AuTiZr [I4mm]
functional: DFT (PBEsol)
⟨v_F⟩: 3.256 10⁵ m/s
G_Hill: 51.60 GPa
Young's modulus E in the Hill approximation: 137.7 GPa
c11: 199.9 GPa
c12: 92.70 GPa
c13: 121.0 GPa

InPdMg₂ [P4/mmm]
functional: DFT-LDA
V/N: 18 A^3/atom

Mg2SnGeO6 [C2/m]
functional: DFT (r2SCAN)
average high-frequency dielectric constant: 3.734
directionally averaged long-wavelength refractive index: 1.932

Al₉LaCa₂ [R3̄m]
functional: DFT (PBEsol)
bulk elastic modulus: 67 GPa

ZrNbC [P3m1]
functional: DFT (r2SCAN)
basal-plane ρλ: 8.571 10⁻¹⁶ Ω m²
(ρλ)_c: 9.900 10⁻¹⁶ Ω m²

L12 PbPt₃
functional: DFT-LDA
mean density of states in a window of roughly ±0.2 eV centred on E_F: 0.292 states/eV per atom
⟨v_F⟩: 3.040 10⁵ m/s

Mg2Pt4Zn2B [I4/mmm]
functional: PET-OMAD-S (machine-learned potential)
lowest Γ-point phonon frequency excluding acoustic modes (imaginary reported as negative): 68.58 cm^-1

Ti₂Y [R3̄m]
functional: DFT (r2SCAN)
mean density of states in a window of roughly ±0.2 eV centred on E_F: 1.299 states/eV per atom
⟨v_F⟩: 2.407 10⁵ m/s
direction-averaged ω_p: 3.118 eV
Drude plasma frequency for light polarized in the basal plane: 3.402 eV
orientationally averaged ρλ figure of merit: 13.96 10⁻¹⁶ Ω m²
basal-plane ρλ: 11.49 10⁻¹⁶ Ω m²

Al₃PtCu₂ [Cmmm]
functional: r2SCAN+SOC
E_f: -0.5 eV per atom

CdCa₂SO₆ [R3̄]
functional: r2SCAN+D3(BJ)
electron effective mass m*: 0.48 m_e

ordered Sn₀.₆Ge₀.₄ [Imm2], 0.5 GPa
functional: DFT (PBEsol)
mean density of states in a window of roughly ±0.2 eV centred on E_F: 0.102 states/eV per atom

alpha-dimagnesium tricarbide, +6.75% shear, axes [001] and [010]
functional: hybrid DFT (HSE06)
computed bandgap energy: 2.5 eV

CuCaBN [P4/nmm]
functional: DFT (r2SCAN)
mean density of states in a window of roughly ±0.2 eV centred on E_F: 0.270 states/eV per atom

YOF [P4/nmm]
functional: SevenNet-0 (machine-learned potential)
V/N: 12 A^3/atom
expt.: YOF (R-3m): volume = 13.10 Å³/atom (diffraction)

YNi2Ga2C [P4/mmm]
functional: hybrid DFT (HSE06)
E_f: -0.3 eV per atom

lithium hydroselenide [Cc], +1.6% [001] uniaxial strain, lateral dimensions fixed
functional: DFT (r2SCAN)
E_strain: 0.466 meV/atom
uniaxial stress (tension positive): 0.510 GPa